Simulation summary

When Al4NAs3 in I-42m is calculated with PBE, the density is 3.719 g/cm³, the mean distance to the nearest neighbour is 2.155 Å, the lattice constant a is 5.406 Å, the lattice constant c is 10.60 Å and the mean distance from Al to its nearest neighbour is 1.967 Å.

When ZnCdTiSnO6 in R3 is calculated with PBEsol, the density is 6.323 g/cm³, the mean distance to the nearest neighbour is 1.980 Å, the lattice constant a is 5.291 Å, the lattice constant c is 14.31 Å, the mean distance from Cd to its 6 nearest neighbours is 2.300 Å and the mean distance from Zn to its 6 nearest neighbours is 2.177 Å.

We ran PBEsol on HgMgZn2S2Se2 in Ima2 and found that its density is 5.183 g/cm³, its mean distance to the nearest neighbour is 2.407 Å, its lattice constant a is 8.063 Å, its lattice constant b is 8.103 Å, its lattice constant c is 11.33 Å and its mean distance from Zn to its 4 nearest neighbours is 2.411 Å.

When Ge2As2O in Cmc21 is calculated with PBEsol, the density is 4.931 g/cm³, the mean distance to the nearest neighbour is 2.073 Å, the lattice constant a is 10.64 Å, the lattice constant b is 6.388 Å, the lattice constant c is 6.165 Å and the mean distance from Ge to its nearest neighbour is 1.819 Å.

When HfSnSiGeO8 in I-4 is calculated with r2SCAN, the density is 7.278 g/cm³, the mean distance to the nearest neighbour is 1.782 Å, the lattice constant a is 4.773 Å, the lattice constant c is 10.54 Å, the mean distance from Ge to its 4 nearest neighbours is 1.767 Å and the mean distance from Si to its 4 nearest neighbours is 1.664 Å.

We ran PBE+D3(BJ) on ordered PtS0.5Te0.5Se in P3m1 and found that its density is 9.800 g/cm³, its mean distance to the nearest neighbour is 2.534 Å, its lattice constant a is 3.803 Å, its lattice constant c is 9.575 Å, its mean distance from Se to its 3 nearest neighbours is 2.540 Å and its mean distance from Te to its 3 nearest neighbours is 2.622 Å.

When ordered NaTa0.5Nb0.5O3 in R3 is calculated with PBE, the density is 5.188 g/cm³, the mean distance to the nearest neighbour is 2.012 Å, the lattice constant a is 5.384 Å, the lattice constant c is 15.91 Å and the mean distance from Na to its 6 nearest neighbours is 2.451 Å.

We ran PBEsol on strontium lanthanum ruthenium oxide (Sr2LaRuO6) in R-3 and found that its density is 5.841 g/cm³, its mean distance to the nearest neighbour is 2.106 Å, its lattice constant a is 5.998 Å, its lattice constant c is 13.99 Å and its mean distance from Sr to its 12 nearest neighbours is 2.965 Å.

When Pb2SO in Pmc2_1 is calculated with rVV10, the density is 7.644 g/cm³, the mean distance to the nearest neighbour is 2.506 Å, the lattice constant a is 5.465 Å, the lattice constant b is 5.934 Å, the lattice constant c is 6.195 Å and the mean distance from O to its 4 nearest neighbours is 2.556 Å.

We ran r2SCAN on ordered Ge0.75Sn0.25 in Cm and found that its density is 5.428 g/cm³, its mean distance to the nearest neighbour is 2.522 Å, its lattice constant a is 15.50 Å, its lattice constant b is 4.162 Å, its lattice constant c is 9.963 Å and its β of the conventional cell is 106.0 °.

When ordered LiI0.75Cl0.25 in Pm-3m is calculated with PBE, the density is 3.673 g/cm³, the mean distance to the nearest neighbour is 2.927 Å, the lattice constant a is 5.855 Å, the mean distance from Cl to its 6 nearest neighbours is 2.927 Å and the mean distance from I to its 6 nearest neighbours is 2.927 Å.

We ran PBEsol on PtCdInZn intermetallic in P4mm and found that its density is 11.47 g/cm³, its mean distance to the nearest neighbour is 2.783 Å, its mean distance from Cd to its 10 nearest neighbours is 2.857 Å and its mean distance from In to its 10 nearest neighbours is 2.865 Å.

We ran PBEsol on ordered Mg0.4Cd0.6O in Cm and found that its density is 5.393 g/cm³, its mean distance to the nearest neighbour is 2.037 Å, its lattice constant a is 11.47 Å, its lattice constant b is 3.409 Å, its lattice constant c is 8.443 Å and its β of the conventional cell is 119.6 °.

We ran PBEsol on Fe8Co4Ni3Pd intermetallic in Pmm2 and found that its density is 9.041 g/cm³, its mean distance to the nearest neighbour is 2.457 Å, its lattice constant a is 3.503 Å, its lattice constant b is 5.027 Å, its lattice constant c is 10.07 Å and its mean distance from Ni to its 12 nearest neighbours is 2.504 Å.

We ran PBE on NaSrPbLaTi4O12 in P-42m and found that its density is 5.766 g/cm³, its mean distance to the nearest neighbour is 2.096 Å, its lattice constant a is 5.531 Å, its lattice constant c is 7.910 Å, its mean distance from Sr to its 12 nearest neighbours is 2.817 Å and its mean distance from Pb to its 12 nearest neighbours is 2.790 Å.

We ran PBE on L12 AlCu3 in Pm-3m and found that its density is 7.187 g/cm³, its mean distance to the nearest neighbour is 2.610 Å, its lattice constant a is 3.691 Å, its mean distance from Cu to its 12 nearest neighbours is 2.610 Å and its mean distance from Al to its 12 nearest neighbours is 2.610 Å.

When HfTi3S8 in P-3m1 is calculated with PBE+D3(BJ), the density is 4.249 g/cm³, the mean distance to the nearest neighbour is 2.430 Å, the lattice constant a is 6.852 Å, the lattice constant c is 5.561 Å, the mean distance from Hf to its 6 nearest neighbours is 2.501 Å and the mean distance from Ti to its 6 nearest neighbours is 2.424 Å.

We ran PBEsol on ordered InSb0.3P0.1As0.6 in P1 and found that its density is 5.560 g/cm³, its mean distance to the nearest neighbour is 2.649 Å, its lattice constant a is 6.219 Å, its lattice constant b is 9.783 Å, its lattice constant c is 9.789 Å and its mean distance from P to its 4 nearest neighbours is 2.584 Å.

When LaPt5 intermetallic in P6/mmm is calculated with PBE, the density is 16.20 g/cm³, the mean distance to the nearest neighbour is 2.792 Å, the lattice constant a is 5.451 Å, the lattice constant c is 4.438 Å and the mean distance from Pt to its 6 nearest neighbours is 2.721 Å. Experimentally, LaPt5 (P6/mmm) has a = 5.39, c = 4.38 Å (quoted from Pearson's handbooks).

We ran PBEsol on Sn2Ge5C in Pm and found that its density is 5.600 g/cm³, its mean distance to the nearest neighbour is 2.345 Å, its lattice constant a is 6.890 Å, its lattice constant b is 4.018 Å, its lattice constant c is 13.12 Å and its β of the conventional cell is 90.13 °.

When TaNbAs2 in Cm is calculated with r2SCAN, the density is 10.06 g/cm³, the mean distance to the nearest neighbour is 2.617 Å, the lattice constant a is 12.24 Å, the lattice constant b is 3.446 Å, the lattice constant c is 10.37 Å and the β of the conventional cell is 106.4 °.

We ran r2SCAN on Rb4Au7Sn2 intermetallic in R-3m and found that its density is 8.202 g/cm³, its mean distance to the nearest neighbour is 2.939 Å, its lattice constant a is 6.858 Å, its lattice constant c is 29.20 Å and its mean distance from Rb to its 17 nearest neighbours is 3.927 Å. In experiments on it, a = 6.801, c = 29.09 Å (diffraction).

When NiPd3Ge2Si2 in Pm is calculated with PBEsol, the density is 8.260 g/cm³, the mean distance to the nearest neighbour is 2.401 Å, the lattice constant a is 5.524 Å, the lattice constant b is 3.480 Å, the lattice constant c is 6.059 Å and the β of the conventional cell is 90.01 °.

We ran r2SCAN on cesium palladium platinum selenide (Cs2Pd2PtSe4) in Fmmm and found that its density is 6.146 g/cm³, its mean distance to the nearest neighbour is 2.770 Å, its lattice constant a is 6.524 Å, its lattice constant b is 11.38 Å, its lattice constant c is 14.41 Å and its mean distance from Pd to its 4 nearest neighbours is 2.481 Å.